Computed values

DFT (PBEsol) run on SrCa3Zn2N4 (Amm2) (remark: doubtful) finished: total (electronic + ionic) dielectric constant = 17.6
HSE06 hybrid DFT run on Ga3P2Sb (Imm2), (010) surface, 18.2 Å film finished: VBM depth below vacuum = 4.93 eV
PW91 run on Hf3O8Ti (Fmm2, No. 42), La substitutional on Hf (La(Hf)) (8-fold site), 1/6 substitution (remark: doubtful) finished: M_tot per cell = 0.996 μB
revPBE run on AlInN2 (P-4m2, No. 115) finished: average volume per atom = 13.4 A^3/atom
PW91 run on Ga2AlP2As (P3m1), (11-20) surface, 3.9 Å film (remark: doubtful: it includes the strain energy of another functional's geometry) finished: E_surf = 0.61 J/m²
HSE06@PBE run on BiBrCdS2 (C2/m, No. 12), (1 0 0) face, film thickness 6.6 Å finished: computed direct gap Eg,dir = 1.795 eV
DFT (PBE) run on AlGa5In2N8 (Pm, No. 6), neutral native Ga interstitial (Ga(i)), pure-element reservoirs, 32-atom supercell finished: formation enthalpy = 6.28 eV
optB88-vdW run on BC3Nb6 (C2, No. 5) finished: mean density of states in a window of roughly ±0.4 eV centred on EF = 0.420 states/eV per atom
HSE06 hybrid DFT run on MnBi2Se4 (P-1) (remark: not the ground state) finished: maximum spin magnetic moment on a single atom = 4.446 μB; vs observed: MnBi2Se4 (C2/m): ordered moment = 3.45 μB (single crystal, for Mn, 4.2 K, single-crystal neutron diffraction)
r2SCAN meta-GGA run on CPRbTi2 (P4mm, No. 99) finished: average volume per atom = 23.3 A^3/atom
MACE-MPA-0 (machine-learned potential) run on W4Mo (C2/m), (110) surface, 8.5 Å film finished: E_surf = 3.59 J/m²
DFT (PBEsol) run on TlAlSSe (R3m), neutral Se-on-S antisite, 28-atom cell, from the pure elements finished: formation enthalpy = 0.25 eV
DFT (PBE) run on IScSe2Sn (I-4m2, No. 119), In substitutional on Sn (In(Sn)), 1/5 substitution finished: a-axis lattice constant = 4.489 Å, c lattice constant = 16.83 Å, average distance from the dopant site to its 6 nearest neighbors = 3.073 Å, relative change in volume per atom = -0.881 %
DFT (PBE) run on Mo3W (R-3m, No. 166), (0001) face, film thickness 3.7 Å finished: E_surf = 3.12 J/m²
DFT (PBEsol) run on N2TiZr3 (Amm2, No. 38), (0 1 0) face, film thickness 11.5 Å finished: mean density of states in a window of roughly ±0.2 eV centred on EF = 0.829 states/eV per atom
DFT-LDA run on CrGe2SeS2 (Immm) finished: magnetic moment = 0.67 μ_B/atom
rev-vdW-DF2 run on As4S4TeSe (Imm2) finished: E_f = -0.03 eV per atom
MEAM (force field) run on Al4Ni3 (C2/m, No. 12) (remark: doubtful: it relaxed to a cell whose proportions differ from the given one's by over 8%) finished: min. optical phonon freq. at Γ (imag. as negative) = 163.9 cm-1
DFT (PBEsol) run on ThCr2Si2-type Co2LaP2, neutral La-site vacancy (V(La)), 25-atom host supercell (remark: doubtful: the result may have an error that comes from the set-up or the analysis) finished: average outward relaxation of the first-neighbor shell around the defect = -0.015 Å
DFT (PBE) run on Al5GaN6 (Cm, No. 8), neutral O interstitial (O(i)), 36-atom host supercell finished: computed widest gap in the density of states around EF = 3.291 eV, computed energy separation between the highest filled and lowest empty states = 3.291 eV
HSE06@PBE run on HfSe4Sn (C2/m, No. 12), ultrathin sheet, number of layers: 1 finished: computed Eg = 1.32 eV
DFT (PBEsol) run on Rh3Si2 (P-3m1, No. 164), (0001) face, film thickness 5.0 Å finished: E_surf = 1.90 J/m²
DFT (PBE) run on calcium magnesium silicide (Pnma, No. 62), Ta substitutional on Ca (Ta(Ca)), 1/8 substitution (remark: doubtful: the moment doesn't fit the electron count, so bands are partly filled on this k-mesh) finished: M_tot per cell = 0.866 μB, maximum spin magnetic moment on a single atom = 0.586 μB
DFT (PBEsol) run on Mn3Sn, (0001)-oriented slab, approximately 8 Å thick, with Ni on the outermost Mn sites finished: workfunction = 4.68 eV
r2SCAN meta-GGA run on hexagonal tungsten disilicide (P6422, No. 181) (remark: doubtful: the gap is so narrow that the bands may be crossed or inverted) finished: computed direct gap Eg,dir = 0.801 eV
r2SCAN+rVV10 run on As2BaCuRu (I-4m2, No. 119), (1 0 0) face, film thickness 4.1 Å (remark: doubtful: it includes the strain energy of another functional's geometry) finished: E_surf = 0.94 J/m²
r2SCAN+D3(BJ)-ATM run on Ag8OS3 (F-43m, No. 216) finished: E_f = -0.05 eV per atom
DFT (PBEsol) run on MnP-type molybdenum monoarsenide, (0 0 1) face, film thickness 9.6 Å finished: E_surf = 2.07 J/m²
PET-MAD-S 1.6+D3(BJ) (machine-learned potential) run on NbMo2ReS8 (Pm), sheet, 2 layers finished: cleavage energy Ecl = 0.50 J/m²
DFT (PBEsol) run on AlGaLi2O4 (C2221, No. 20), Ti substitutional on Al (Ti(Al)), doped with 25% titanium finished: a-axis lattice constant = 7.480 Å, cell parameter along the b axis = 7.503 Å, c lattice constant = 6.308 Å, average distance from the dopant site to its 4 nearest neighbors = 1.885 Å, relative change in volume per atom = 2.197 %
MS2 run on FLi2MnO2 (Cc, No. 9) finished: magnetic moment = 0.67 μ_B/atom
PBEsol+D3(BJ) run on Sr2F3Cl (R3m) finished: bulk elastic modulus = 50 GPa